Calculated properties

DFT (r2SCAN) gives hexagonal Mn3Sn in P63/mmc an atomic volume of 16.5 Å³ per atom. As measured, it has a volume of 15.77 Å³/atom (diffraction).
DFT (PBEsol) predicts that Ru3Rh2NiAl2 in P4/mmm has a near-Fermi-level density of states (DOS, window half-width ≈ 0.2 eV) of 0.861 states/eV per atom.